compound & symmetry & case & theory & remark & result & expt. \\
\hline
Sc$_{2}$Hf$_{2}$Zr & R-3m, #166 & neutral Zr antisite on the Sc site (ZrSc), 35-site supercell, all Δμ = 0 relative to the elemental phases & PBEsol & - & formation energy -0.07 eV & - \\
AcScTeO6 & P312 & neutral O vacancy, 27-atom cell, from the pure elements & HSE06 & doubtful: it includes the strain energy of another functional's geometry & formation energy 3.42 eV & - \\
A15 Nb$_{3}$Pt & - & Al at the Nb position (AlNb), on 1 of 24 sublattice sites & r2SCAN & - & substitution energy -0.53 eV & - \\
SiC & - & 2D sheet & HISS & - & electron affinity 1.99 eV & - \\
Li$_{2}$BaSiTe$_{4}$(100) surface & I-42m, #121 & slab thickness = 3.7 Å & HSE06 & - & computed smallest direct gap 2.393 eV & - \\
Pd6CuIn5 & C2/m & neutral Cu-on-In antisite (site 3 of 3), 24-atom cell, from the pure elements & HSE06 & doubtful: it includes the strain energy of another functional's geometry & formation energy 0.59 eV & - \\
Ca$_{2}$MoO$_{5}$ & C2, #5 & - & HSEsol & - & computed band gap 4.52 eV & - \\
TiW$_{2}$Mn(110) surface & F-43m, #216 & slab thickness = 6.5 Å & BLYP & - & density of states within about 0.2 eV of the Fermi level 1.165 states/eV per atom; spin polarisation near the Fermi level -3.58 %; largest spin moment on one atom 2.137 μB & - \\
In$_{2}$Ga$_{4}$Te$_{3}$S$_{3}$ & - & I at the Te position (ITe) (next to 3 Ga) in a sheet, on 1 of 9 sublattice sites & r2SCAN & doubtful & work function 4.09 eV & - \\
CdGeTeO6 & P312 & N substituting for O, 1 in 18 & r2SCAN+D3(BJ)-ATM & - & net spin moment of the cell 1 μB; largest spin moment on one atom 0.735 μB & - \\
NaMnCl$_{3}$ & R-3, #148 & - & MGGAC & - & magnetic moment 1.00 μB/atom & - \\
Ir6Zn5Ge & Cmmm & - & PET-MAD-S 1.6 (machine-learned potential) & - & shear modulus (Hill average) 84.00 GPa; Young's modulus (Hill average) 222.1 GPa; Poisson's ratio (Hill average) 0.322; longitudinal speed of sound in a polycrystal 4.491 km/s; transverse speed of sound in a polycrystal 2.301 km/s; elastic Debye temperature 321.9 K & - \\
M-type GdTaO$_{4}$ & C2/c, #15 & - & EV93 & - & magnetic moment 1.17 μB/atom & saturation moment per atom = 1.147 μB (powder, saturating magnetisation at 2 K and 9 T) \\
Y$_{4}$SbP$_{2}$Bi & P4/mmm, #123 & - & LAK & doubtful: it includes the strain energy of another functional's geometry & energy of mixing from Y4Sb3Bi and Y4P3Bi in the Pm-3m structure 59.43 meV/atom & - \\
Mg3Sc6O & R-3m & neutral Sc vacancy (site 2 of 2), 40-atom cell, from the pure elements & r2SCAN+rVV10 & - & formation energy 1.35 eV & - \\
ilmenite NiTiO$_{3}$ & - & - & PBEsol & - & volume 9.8 Å³/atom & volume = 10.11 Å³/atom (diffraction) \\